Hf3BN2 (0 1 0) surface (Cmcm, No. 63); PBEsol; work function: 2.13 eV
TaRh (2 0 1) surface (P4/mmm, No. 123); r2SCAN; work function: 4.40 eV
Pt2CdSb (1 1 0) surface (Fm-3m, No. 225); r2SCAN+rVV10; work function: 4.60 eV
Mo5Cr4 (I4/mmm), (301) surface, no spin; LDA; work function: 4.88 eV
Ti2NbAlB8 (0001) surface (P6/mmm, No. 191); r2SCAN; work function: 4.77 eV
V2FeGe (1 0 0) surface (Ama2, No. 40); r2SCAN; work function: 3.79 eV
CaCu5-type LaNi5 (21-30) surface (P6/mmm, No. 191); r2SCAN; work function: 3.49 eV [measured: LaNi5 (phase not stated): work function = 3.47 eV (1200 to 1450 K, thermionic, at maximum emission current, thermionic emission)]
Sc2Co5B4 (1 0 0) surface (Pbam, No. 55); r2SCAN; work function: 3.90 eV
Co13Ir2 (1 1 -2) surface (P-1, No. 2); r2SCAN; work function: 5.11 eV
L12 Fe3Ni (Pm-3m), (111) surface; r2SCAN; work function: 4.91 eV
Ti2ZnAl (2 0 3) surface (P4/mmm, No. 123); r2SCAN; work function: 4.23 eV
Zr3Cu2Zn (Fd-3m), (100) surface; r2SCAN; work function: 4.17 eV
K (3 2 1) surface (Im-3m, No. 229); r2SCAN; work function: 2.26 eV [measured: K (bcc, Im-3m): work function = 2.22 eV (photoelectric)]
Ti2AgBe2 (2 1 0) surface (P4/mbm, No. 127); r2SCAN; work function: 4.50 eV
CaAg5In (2 1 0) surface (Pnma, No. 62); r2SCAN; work function: 3.82 eV
perovskite SrIrO3 (Pnma), (210) surface; r2SCAN; work function: 4.62 eV [measured: SrIrO3 (orthorhombic perovskite, Pnma): work function = 5.3 eV (film, XPS secondary electron cut-off)]